First-principles data

According to r²SCAN+rVV10, Cd5Hg5Te2S8 in C2 has a calculated VBM–CBM gap of 0.21 eV.
At the HSE level, Ga2Zn4Mg2LiNaO10 in P2_1 shows a calculated VBM–CBM gap of 3.85 eV.
At the LDA level, ScGe2 in Cmcm shows a calculated VBM–CBM gap of 0.00 eV. In the lab, it shows a band gap of 0 eV (a metal, no gap).
According to r²SCAN, Ba2PtCu2 in Immm has a calculated VBM–CBM gap of 0.00 eV.
According to DD-r²SCANH with spin-orbit coupling, SiAs2O7 in P2_1 has a calculated VBM–CBM gap of 7.43 eV.
At the HSE level, B3AsO6 in P2_12_12_1 shows a calculated VBM–CBM gap of 6.68 eV.
At the DD-r²SCANH with spin-orbit coupling level, InPO4 in I4_1/amd shows a calculated VBM–CBM gap of 6.94 eV. Measurements on InPO4 (orthorhombic, Cmcm) find a band gap of 4.5 eV.
At the HSE level, Ag5Hg2In5S12O48 in P2 shows a calculated VBM–CBM gap of 3.18 eV.
At the HSE level, AgTlS in Pnma shows a calculated VBM–CBM gap of 1.07 eV.
At the evGW0 level, CdSc4HfAs6O24 in Imm2 shows a calculated VBM–CBM gap of 6.50 eV.
According to HSE, GeSi15C16 in Pm has a calculated VBM–CBM gap of 2.98 eV.
According to r²SCAN, HoScB4 in P6/mmm (remark: 4f levels left out) has a calculated VBM–CBM gap of 0.00 eV.
At the HSE06 with spin-orbit coupling level, zinc-blende BSb shows a calculated VBM–CBM gap of 1.12 eV.
According to HSE, AlAsS in Pbam has a calculated VBM–CBM gap of 2.22 eV.
At the HSE level, CdHgSi2As4 in P222_1 shows a calculated VBM–CBM gap of 0.94 eV.
According to HSE, IrBiKO6 in Imm2 has a calculated VBM–CBM gap of 1.42 eV.
At the GGA-PBEsol level, Ti6CsO6N3 in P-31m shows a calculated VBM–CBM gap of 0.00 eV.
According to r²SCAN, NaTaB2O6 in R-3 has a calculated VBM–CBM gap of 4.53 eV.
At the r²SCAN level, SrGe4O9 in P321 shows a calculated VBM–CBM gap of 3.96 eV.
According to HSE, LaZn3AlTi3O12 in R-3 has a calculated VBM–CBM gap of 3.77 eV.
At the DD-r²SCANH with spin-orbit coupling level, NaSbSe2 in Fd-3m shows a calculated VBM–CBM gap of 1.56 eV. Measurements on NaSbSe2 (Fm-3m) find a band gap of 1.3 eV (298 K, approximate).
According to HSE, Cd2BaO3 in Immm has a calculated VBM–CBM gap of 1.56 eV.
At the HSE level, PuCl5 in C2/c shows a calculated VBM–CBM gap of 2.02 eV.
At the DD-RSH-CAM with spin-orbit coupling level, MgBi2O4 in P4_2/mbc shows a calculated VBM–CBM gap of 4.05 eV.